{"compound": "CaLaIr", "space_group": "I4mm", "method": "r2SCAN", "formation energy [eV atom⁻¹]": -0.46}
{"compound": "KScZr2O6", "space_group": "Imm2", "method": "SevenNet-0 (machine-learned potential)", "formation energy [eV atom⁻¹]": -3.09}
{"compound": "LaNi2P2", "space_group": "I4/mmm", "method": "r2SCAN", "remark": "doubtful: it relaxed to a cell whose proportions differ from the given one's by over 8%", "formation energy [eV atom⁻¹]": -1.07}
{"compound": "MgZn5GeO8", "space_group": "Immm", "method": "r2SCAN+D3(BJ)-ATM", "formation energy [eV atom⁻¹]": -1.82}
{"compound": "GePb5C2", "space_group": "R3m", "method": "HSE06", "formation energy [eV atom⁻¹]": 0.85}
{"compound": "BeHgS2", "space_group": "Pmc2_1", "method": "PET-OMAD-S (machine-learned potential)", "formation energy [eV atom⁻¹]": -0.60}
{"compound": "GeSiTi", "space_group": "Cmmm", "method": "PET-OMat-S (machine-learned potential)", "formation energy [eV atom⁻¹]": -0.29}
{"compound": "Cd4PbS4Se", "space_group": "R3m", "method": "r2SCAN", "formation energy [eV atom⁻¹]": -0.72}
{"compound": "Be2Cd3S4Te", "space_group": "R3m", "method": "HSE06", "formation energy [eV atom⁻¹]": -0.74}
{"compound": "K2HSI", "space_group": "P21/m", "method": "PBEsol", "formation energy [eV atom⁻¹]": -1.13}
{"compound": "AlAsC2Nb4", "space_group": "P-6m2", "method": "BEEF-vdW", "formation energy [eV atom⁻¹]": -0.59}
{"compound": "BiCsF6Na2", "space_group": "R3", "method": "r2SCAN", "formation energy [eV atom⁻¹]": -2.82}
{"compound": "In2LiPd", "space_group": "Fm-3m", "method": "HSE06", "formation energy [eV atom⁻¹]": -0.58}
{"compound": "F6K2Pd", "space_group": "P-3m1", "method": "vdW-DF2", "formation energy [eV atom⁻¹]": -2.39, "experiment": "formation enthalpy -2040 kJ/mol (at 298 K, by solution calorimetry)"}
{"compound": "Ca2P", "space_group": "Pnnm", "method": "HSE06", "formation energy [eV atom⁻¹]": -0.92}
{"compound": "Mn5Si", "space_group": "Cmmm", "method": "vdW-DF-cx", "remark": "doubtful: it includes the strain energy of another functional's geometry", "formation energy [eV atom⁻¹]": -0.21}